Calculated properties

crystal; symmetry; case; lab value; method; remark; result
ordered HfNCl0.5Br0.5; R3m, no. 160; -; -; PBE0@PBE; -; "calculated largest eigenvalue gap in the neighborhood of the Fermi level 3.823 eV; calculated E_LUMO − E_HOMO 3.823 eV"
Al3PAs2; I-4m2; Sn substituting for Al (next to 4 As), 1 in 15; -; DFT (PBE); -; "calculated largest eigenvalue gap in the neighborhood of the Fermi level 1.459 eV; calculated E_LUMO − E_HOMO 0.000 eV"
hawleyite (CdS); -; Se_S center, sublattice concentration 1/16; undoped CdS (zincblende, F-43m): band gap = 2.4 eV (300 K, direct); HSE06@PBE; -; "calculated largest eigenvalue gap in the neighborhood of the Fermi level 1.963 eV; calculated E_LUMO − E_HOMO 1.963 eV"
SrTiO3; Pm, no. 6; Fe_Ti center, sublattice concentration 1/6; undoped SrTiO3 (perovskite): band gap = 3.2 eV (approximate value); DFT (PBE); doubtful; calculated largest eigenvalue gap in the neighborhood of the Fermi level 0.625 eV
Sc2InAlO6; R3; -; -; DFT (PBEsol); -; "calculated largest eigenvalue gap in the neighborhood of the Fermi level 3.356 eV; calculated E_LUMO − E_HOMO 3.356 eV"
wurtzite CdSe; P63mc; -; band gap = 1.75 eV (wurtzite, 298 K); HSE06@PBE; -; "calculated largest eigenvalue gap in the neighborhood of the Fermi level 1.533 eV; calculated E_LUMO − E_HOMO 1.533 eV"
ordered Mg2Ge0.5Sn0.5O4; P3m1, no. 156; Ag_Mg center (site 2 of 2), sublattice concentration 1/8; -; LAK; -; "calculated largest eigenvalue gap in the neighborhood of the Fermi level 1.334 eV; calculated E_LUMO − E_HOMO 0.000 eV"
Al4TeSe2S; P3m1; neutral Te vacancy, 32-atom cell; -; PBE+D3(BJ); -; "calculated largest eigenvalue gap in the neighborhood of the Fermi level 0.676 eV; calculated E_LUMO − E_HOMO 0.676 eV"
ordered Mo0.5W0.5S2; P-6m2, no. 187; O_i[0] center, 24 atoms per supercell; undoped Mo0.5W0.5S2 (alloy, P63/mmc): band gap = 1.4 eV (photoluminescence at ambient conditions); PBE0@PBE; -; "calculated largest eigenvalue gap in the neighborhood of the Fermi level 1.968 eV; calculated E_LUMO − E_HOMO 1.968 eV"
ordered Sn0.5Ge0.25Si0.25O2; C2/m, no. 12; Ge_Sn[0] center, 36 atoms per supercell; -; rSCAN; -; "calculated largest eigenvalue gap in the neighborhood of the Fermi level 1.996 eV; calculated E_LUMO − E_HOMO 1.996 eV"
ordered Sn0.2Si0.8C; R3m, no. 160; Sb_Si center (site 2 of 4), sublattice concentration 1/12; -; HSE06 hybrid DFT; doubtful; "calculated largest eigenvalue gap in the neighborhood of the Fermi level 1.016 eV; total spin moment per cell 0.500 Bohr magnetons; maximum local spin moment 0.067 Bohr magnetons"
LiC; Immm, no. 71; -; -; r2SCAN meta-GGA; -; "calculated largest eigenvalue gap in the neighborhood of the Fermi level 3.725 eV; calculated E_LUMO − E_HOMO 3.725 eV"
Mg12Zn12S11ClSe12; P3m1; -; -; r²SCAN+D3(BJ)-ATM; doubtful: the moment doesn't fit the electron count, so bands are partly filled on this k-mesh; "calculated largest eigenvalue gap in the neighborhood of the Fermi level 2.259 eV; calculated E_LUMO − E_HOMO 0.000 eV"
ordered Cd0.5Hg0.5Te; P3m1, no. 156; v_Te[0] center (next to 1 Cd and 3 Hg), 36 atoms per supercell; -; DFT (PBEsol); -; "calculated largest eigenvalue gap in the neighborhood of the Fermi level 0.285 eV; calculated E_LUMO − E_HOMO 0.285 eV"
Mg4AsBr3Cl2; P-62m, no. 189; -; -; HSE06 hybrid DFT; -; "calculated largest eigenvalue gap in the neighborhood of the Fermi level 2.991 eV; calculated E_LUMO − E_HOMO 2.991 eV"
delafossite AgInO2; R-3m, no. 166; v_Ag[0] center, 28 atoms per supercell; undoped AgInO2 (α, delafossite, R-3m): band gap = 1.92 eV; PBE+D4; -; "calculated largest eigenvalue gap in the neighborhood of the Fermi level 0.605 eV; calculated E_LUMO − E_HOMO 0.000 eV"